1. Cs2HgO2 (I4/mmm): PBEsol (remark: without LO-TO splitting) maximum zone-center phonon frequency (no LO-TO splitting) 609 cm^-1
2. trigonal Zr4Al2CN (#164): r2SCAN (remark: without LO-TO splitting) maximum zone-center phonon frequency (no LO-TO splitting) 571 cm^-1
3. ilmenite NaSbO3 (#148): PET-OMAD-S (machine-learned potential) (remark: without LO-TO splitting) maximum zone-center phonon frequency (no LO-TO splitting) 624 cm^-1
4. ScInN2 (R-3m): PET-OMat-S+D3(BJ) (machine-learned potential) (remark: without LO-TO splitting) maximum zone-center phonon frequency (no LO-TO splitting) 617 cm^-1
5. trigonal BeHgS2 (#156): PET-MAD-S 1.6 (machine-learned potential) (remark: without LO-TO splitting) maximum zone-center phonon frequency (no LO-TO splitting) 599 cm^-1
6. trigonal BaV2H2 (#164): MACE-MPA-0 (machine-learned potential) (remark: without LO-TO splitting) maximum zone-center phonon frequency (no LO-TO splitting) 1639 cm^-1
7. trigonal PdNiSn2 (#164): r2SCAN (remark: without LO-TO splitting) maximum zone-center phonon frequency (no LO-TO splitting) 239 cm^-1
8. marcasite-type FeSe2 (Pnnm), at 6 GPa: PBEsol (remark: without LO-TO splitting) maximum zone-center phonon frequency (no LO-TO splitting) 349 cm^-1
9. hcp Sc (#194): PBEsol (remark: without LO-TO splitting) maximum zone-center phonon frequency (no LO-TO splitting) 236 cm^-1; vs measured: highest zone-centre phonon = 230.5 cm⁻¹ (inelastic neutron scattering)
10. alpha-Ti (P63/mmc), -3.6% biaxial strain in the (0001) plane, other dimensions held: PET-OMAD-S (machine-learned potential) (remark: without LO-TO splitting) maximum zone-center phonon frequency (no LO-TO splitting) 250 cm^-1
11. trigonal La2Se3 (#164): PBEsol (remark: without LO-TO splitting) maximum zone-center phonon frequency (no LO-TO splitting) 175 cm^-1
12. rorisite (CaFCl) (#129), +3% (001) biaxial strain: PBEsol (remark: without LO-TO splitting) maximum zone-center phonon frequency (no LO-TO splitting) 326 cm^-1